DFT results

When a freestanding sheet of tellurium monoiodide (-1.5% biaxial strain in its plane) is calculated with PBE+D3, the hole mass (harmonic mean over directions) is 1.243 m_e. When Mn3Co3Sn2 (space group Amm2) is calculated with DFT (PBE), the density of states within about 0.2 eV of the Fermi level is 1.055 states/eV per atom, the spin polarisation near the Fermi level is -37.11 % and the largest spin moment on one atom is 2.485 μB. We ran DFT-LDA on VTiCN (space group P4/mmm) and found that its density of states within about 0.2 eV of the Fermi level is 0.515 states/eV per atom and its mean Fermi velocity is 5.010 10⁵ m/s. When PtInAl (space group F-43m) (+3.6% biaxial strain in the (001) plane) is calculated with DFT (PBEsol), the lowest optical phonon at the zone centre (negative if imaginary) is 147.1 cm⁻¹. When HfTiSn2O8 (space group P3m1) (+1.5% uniaxial strain along [0001]) is calculated with DFT (PBE), the volume is 29 Å³/atom. When cubic potassium bismuthide (space group Fm-3m) (-1% uniaxial strain along [110]) is calculated with DFT (PBEsol) (remark: without LO-TO splitting), the top optical phonon is 113 cm-1. When Zr3GeO8 (space group P2/m) (on the lattice of Sn3GeO8) is calculated with MACE-MPA-0 (machine-learned potential), the bulk modulus is 234 GPa. We ran optB88-vdW on MoVS4 (space group P-6m2) (on the lattice of MoVSe4) (remark: doubtful: the average over energy may be far from the value at the Fermi level itself, and can even change the other way) and found that its density of states within about 0.2 eV of the Fermi level is 0.234 states/eV per atom. We ran DFT (PBEsol) on WPtSi (space group Pnma) and found that its volume is 14 Å³/atom. When Sr2HfTiO6 (space group Pmm2) is calculated with SCAN (remark: doubtful: it includes the strain energy of another functional's geometry), the energy of formation is -3.6 eV/atom. When ordered NbAs0.25P0.75 (space group Cc) (Cc order with 38% unlike pairs) is calculated with r2SCAN meta-GGA (remark: doubtful: it includes the strain energy of another functional's geometry), the energy relative to the C2 order is -5.111 meV/atom. We ran DFT (PBEsol) on MnCoS (space group P-43m) and found that its net moment is 1.2 μB/atom. We ran PET-OMAD-S (machine-learned potential) on ordered Hf0.5Zr0.5S2 (space group Cmmm) and found that its volume is 22 Å³/atom. We ran rSCAN on Ti3GaN4 (space group Pm-3m) (on the lattice of ScTi3N4) and found that its density of states within about 0.2 eV of the Fermi level is 0.450 states/eV per atom. Experiment gives GeSe2O6 (P21/c) a band gap of 5.27 eV (powder, optical diffuse reflectance). When GeSe2O6 (space group P21/c) is calculated with DFT (PBE), the computed smallest direct gap is 3.455 eV. When LaBiAl2O6 (space group R32) is calculated with SevenNet-l3i5 (machine-learned potential), the volume is 11 Å³/atom. In the lab, unstrained SiC (3C, F-43m) shows a smallest direct gap of 5.8 eV (X5v-X1c critical point transition, assigned with band calculation, reflectivity). When 19H-silicon carbide (+2.4% biaxial strain in the (0001) plane) is calculated with HSE06@PBE, the computed smallest direct gap is 4.075 eV. We ran MACE-MPA-0 (machine-learned potential) on L11 PtCu (space group R-3m) and found that its energy of formation is -0.2 eV/atom. We ran PET-OMAD-S (machine-learned potential) on ordered Ge0.75Si0.25 (space group P-6m2) (-1% uniaxial strain along [0001]) and found that its energy relative to the unstrained cell is 0.855 meV/atom and its uniaxial stress, positive in tension is -1.296 GPa. When Sn13Si3 (space group P3m1) is calculated with MACE-MPA-0 (machine-learned potential), the bulk modulus is 45 GPa. When YSc2AlN4 (space group I4/mmm) is calculated with r²SCAN+D3(BJ), the lowest optical phonon at the zone centre (negative if imaginary) is -246.4 cm⁻¹. We ran BLYP on titanium(II) sulfide (space group R-3m) and found that its density of states within about 0.2 eV of the Fermi level is 0.809 states/eV per atom. We ran r2SCAN meta-GGA on RuCoSnAl (space group P4mm) (-1% biaxial strain in the (001) plane) and found that its net moment is 0.1 μB/atom. We ran GFN1-xTB (tight binding) on NbSi3C2Ge2 (space group Cmm2) (remark: doubtful: it relaxed to a cell whose proportions differ from the given one's by over 8%) and found that its volume is 16 Å³/atom.